Calculated properties

LiBGeO4 (I-4), -0.8% (001) biaxial strain
functional: PBEsol
remark: without LO-TO splitting
highest phonon wavenumber at q = 0 (without LO–TO splitting): 926 cm⁻¹

TaMo2 (P-3m1)
functional: PBEsol
remark: without LO-TO splitting
highest phonon wavenumber at q = 0 (without LO–TO splitting): 232 cm⁻¹

TaP (tantalum phosphide) (I41md)
functional: PET-OMAD-S (machine-learned potential)
remark: without LO-TO splitting
highest phonon wavenumber at q = 0 (without LO–TO splitting): 395 cm⁻¹
observed: highest zone-centre phonon = 411 cm⁻¹ (single crystal, Raman at room temperature)

Cd2BeSe3 (I-4m2)
functional: LDA
remark: without LO-TO splitting
highest phonon wavenumber at q = 0 (without LO–TO splitting): 482 cm⁻¹